Computed values

| Formula | Space group | System | measured | Theory | Cell volume per atom [A^3/atom] |
|---|---|---|---|---|---|
| antiperovskite Sc3InN | Pm-3m | - | volume 17.60 Å³/atom (diffraction) | r2SCAN meta-GGA | 17.7 |
| CaLi | Pm-3m | - | - | GGA-PBEsol | 30.6 |
| Mo2B | Cmcm | - | Mo2B (I4/mcm): volume 12.15 Å³/atom (diffraction) | GGA-PBEsol | 11.9 |
| chalcopyrite cadmium tin diarsenide | I-42d | - | - | r²SCAN+rVV10 | 28.0 |
| Dy2BiN | P4/nmm | - | - | r2SCAN meta-GGA | 23.3 |
| Ga₂Mg₂Li | P4/mbm | - | - | r2SCAN meta-GGA | 19.4 |
| CsNbN2 | Ima2 | no spin | - | r2SCAN meta-GGA | 21.1 |
| Sn₂RhNa | Cmcm | - | - | r2SCAN meta-GGA | 21.5 |